rhombohedral V3InO6 in R3 / r2SCAN meta-GGA / mass per unit volume 5.650 g/cm³ / average nearest-neighbor distance 1.994 Å / a 5.151 Å / lattice parameter c 13.96 Å / mean bond length between the In site and its 6 nearest neighbours 2.192 Å
cubic Nb3In in Pm-3n, -1% (110) biaxial strain / r2SCAN meta-GGA / mass per unit volume 8.743 g/cm³ / average nearest-neighbor distance 2.716 Å / d_min(Nb–first shell) 2.628 Å / longest center-to-vertex distance in the Nb coordination polyhedron 3.344 Å / out-of-plane strain normal to (110) 1.913 %
HfPtPdZn in I-4m2 / r2SCAN meta-GGA / mass per unit volume 14.28 g/cm³ / average nearest-neighbor distance 2.792 Å / a 4.074 Å / lattice parameter c 7.640 Å / mean bond length between the Hf site and its 12 nearest neighbours 2.822 Å
monoclinic PbZnBr2I2 in C2/m / r²SCAN+D3(BJ) / mass per unit volume 5.630 g/cm³ / average nearest-neighbor distance 2.789 Å / a 14.78 Å / unit-cell parameter b 4.160 Å / lattice parameter c 7.513 Å / interaxial angle β in the conventional cell 118.8 °
tetragonal TiZr2Si2 in P4/mbm / r2SCAN meta-GGA / mass per unit volume 5.380 g/cm³ / average nearest-neighbor distance 2.598 Å / a 6.866 Å / lattice parameter c 3.752 Å / mean bond length between the Zr site and its 6 nearest neighbours 2.770 Å
rhombohedral HgZn4SSe4 in R3m / r2SCAN meta-GGA / mass per unit volume 5.773 g/cm³ / average nearest-neighbor distance 2.438 Å / a 4.023 Å / lattice parameter c 49.87 Å / mean bond length between the Hg site and its 4 nearest neighbours 2.622 Å
YTaSb in P4/nmm / r2SCAN meta-GGA / mass per unit volume 9.357 g/cm³ / average nearest-neighbor distance 2.953 Å / a 4.130 Å / lattice parameter c 8.149 Å / mean bond length between the Ta site and its 8 nearest neighbours 2.913 Å
monoclinic AgHg2InSeS3 in Cm / r2SCAN meta-GGA / mass per unit volume 6.336 g/cm³ / average nearest-neighbor distance 2.512 Å / a 15.32 Å / unit-cell parameter b 4.203 Å / lattice parameter c 7.283 Å / interaxial angle β in the conventional cell 116.7 °
MgZn3Se4 in P-43m / r2SCAN meta-GGA / mass per unit volume 4.717 g/cm³ / average nearest-neighbor distance 2.474 Å / a 5.737 Å / mean bond length between the Se site and its 4 nearest neighbours 2.485 Å
Cd2ZnSe3 in Cc / r2SCAN meta-GGA / mass per unit volume 5.479 g/cm³ / average nearest-neighbor distance 2.522 Å / a 7.306 Å / unit-cell parameter b 12.71 Å / lattice parameter c 7.283 Å / interaxial angle β in the conventional cell 109.1 °
Ba2Sn3PbO6 in P1 / r2SCAN meta-GGA / mass per unit volume 6.084 g/cm³ / average nearest-neighbor distance 2.166 Å / a 5.748 Å / unit-cell parameter b 6.145 Å / lattice parameter c 8.145 Å / mean nearest-neighbour (NN) distance of tin for a coordination number of 3 2.076 Å
orthorhombic LiMgTlO3 in Imm2 / r2SCAN meta-GGA / mass per unit volume 7.062 g/cm³ / average nearest-neighbor distance 2.095 Å / a 3.185 Å / unit-cell parameter b 4.263 Å / lattice parameter c 9.824 Å / mean bond length between the Tl site and its 6 nearest neighbours 2.280 Å
Ti3Au2Ga in P4/mmm / r2SCAN meta-GGA / mass per unit volume 10.34 g/cm³ / average nearest-neighbor distance 2.809 Å / a 2.870 Å / lattice parameter c 11.84 Å / mean bond length between the Au site and its 12 nearest neighbours 2.865 Å
monoclinic CsKIn2O2 in Cm / r2SCAN meta-GGA / mass per unit volume 4.636 g/cm³ / average nearest-neighbor distance 2.439 Å / a 13.99 Å / unit-cell parameter b 3.569 Å / lattice parameter c 6.459 Å / interaxial angle β in the conventional cell 105.6 °
trigonal BaAu2Te2 in P-3m1 / r²SCAN+D3(BJ) / mass per unit volume 8.536 g/cm³ / average nearest-neighbor distance 2.886 Å / a 4.713 Å / lattice parameter c 7.952 Å / mean bond length between the Ba site and its 12 nearest neighbours 3.557 Å
tetragonal MgIn3 in I4/mmm / r2SCAN meta-GGA / mass per unit volume 6.298 g/cm³ / average nearest-neighbor distance 3.205 Å / a 4.533 Å / lattice parameter c 9.464 Å / mean bond length between the Mg site and its 12 nearest neighbours 3.253 Å
Y2SSe2 in R-3m / HSE06+D3 / mass per unit volume 4.444 g/cm³ / average nearest-neighbor distance 2.766 Å / a 4.063 Å / lattice parameter c 28.84 Å / mean bond length between the Y site and its 6 nearest neighbours 2.828 Å
trigonal Lu3TeS2 in P-3m1 / r2SCAN meta-GGA / mass per unit volume 9.107 g/cm³ / average nearest-neighbor distance 2.727 Å / a 3.938 Å / lattice parameter c 9.729 Å / mean bond length between the Lu site and its 6 nearest neighbours 2.802 Å
tetragonal Mg2SiGeBi4 in I-4 / r2SCAN meta-GGA / mass per unit volume 6.054 g/cm³ / average nearest-neighbor distance 2.746 Å / a 6.601 Å / lattice parameter c 12.41 Å / mean bond length between the Bi site and its 4 nearest neighbours 2.804 Å
tetragonal LiNaO in P4/nmm / HSE06 hybrid DFT / mass per unit volume 2.065 g/cm³ / average nearest-neighbor distance 1.929 Å / a 3.699 Å / lattice parameter c 5.397 Å / average distance from the Li site to the atoms in its nearest-neighbour shell 1.753 Å
cubic BaSrZnMoO6 in F-43m / HSE06 hybrid DFT / mass per unit volume 6.226 g/cm³ / average nearest-neighbor distance 2.109 Å / a 8.013 Å / mean bond length between the Mo site and its 6 nearest neighbours 1.902 Å
zinc-blende MgTe, +2.4% uniaxial deformation along [001] / r2SCAN meta-GGA / mass per unit volume 3.724 g/cm³ / average nearest-neighbor distance 2.803 Å / d_min(Te–first shell) 2.803 Å / longest center-to-vertex distance in the Te coordination polyhedron 2.803 Å / mean transverse strain ε_trans -0.957 % [lab value: unstrained MgTe (β, wurtzite, P63mc): density 3.81 g/cm³]
orthorhombic Ta2NbAsN2 in Amm2 / r2SCAN meta-GGA / mass per unit volume 11.97 g/cm³ / average nearest-neighbor distance 2.313 Å / a 3.000 Å / unit-cell parameter b 9.462 Å / lattice parameter c 5.451 Å / mean bond length between the N site and its 6 nearest neighbours 2.276 Å
trigonal Na3Nb2BiO9 in P-3m1 / HSE06 hybrid DFT / mass per unit volume 5.329 g/cm³ / average nearest-neighbor distance 2.126 Å / a 5.625 Å / lattice parameter c 6.911 Å / mean bond length between the Na site and its 12 nearest neighbours 2.816 Å
GePTe3 in R-3 / rVV10 / mass per unit volume 5.228 g/cm³ / average nearest-neighbor distance 2.621 Å / a 7.087 Å / lattice parameter c 21.31 Å / mean bond length between the P site and its 6 nearest neighbours 3.006 Å
orthorhombic Li2PdO2 in Immm / r2SCAN meta-GGA / mass per unit volume 4.909 g/cm³ / average nearest-neighbor distance 1.950 Å / a 2.991 Å / unit-cell parameter b 3.742 Å / lattice parameter c 9.205 Å / mean bond length between the Pd site and its 4 nearest neighbours 2.041 Å [lab value: density 4.85 g/cm³ (Li2CuO2 type, single crystal, X-ray density, single-crystal X-ray diffraction), a = 2.975, b = 3.74, c = 9.354 Å (diffraction, on the paper's own axes)]
trigonal TiWAlC in P-3m1 / r2SCAN meta-GGA / mass per unit volume 8.377 g/cm³ / average nearest-neighbor distance 2.274 Å / a 3.019 Å / lattice parameter c 13.60 Å / mean bond length between the W site and its 3 nearest neighbours 2.127 Å
cubic NiPd3Si8 in Pm-3m / r2SCAN meta-GGA / mass per unit volume 5.462 g/cm³ / average nearest-neighbor distance 2.396 Å / a 5.680 Å / mean nearest-neighbour (NN) distance of nickel for a coordination number of 8 2.364 Å / mean nearest-neighbour (NN) distance of palladium for a coordination number of 8 2.493 Å
cubic Fr2KYCl6 in Fm-3m / r2SCAN meta-GGA / mass per unit volume 3.689 g/cm³ / average nearest-neighbor distance 2.934 Å / a 11.23 Å / mean bond length between the Cl site and its 2 nearest neighbours 2.808 Å
HfCu4Zn in F-43m / DFT (PBEsol) / mass per unit volume 10.44 g/cm³ / average nearest-neighbor distance 2.544 Å / a 6.817 Å / mean bond length between the Hf site and its 16 nearest neighbours 2.858 Å
monoclinic In3AlTe6 in Cm / r²SCAN+D3(BJ) / mass per unit volume 5.776 g/cm³ / average nearest-neighbor distance 2.766 Å / a 7.412 Å / unit-cell parameter b 4.228 Å / lattice parameter c 21.02 Å / interaxial angle β in the conventional cell 97.11 °
Ir3Ga in I4/mcm / r2SCAN meta-GGA / mass per unit volume 18.78 g/cm³ / average nearest-neighbor distance 2.547 Å / a 5.259 Å / lattice parameter c 8.267 Å / mean bond length between the Ga site and its 8 nearest neighbours 2.574 Å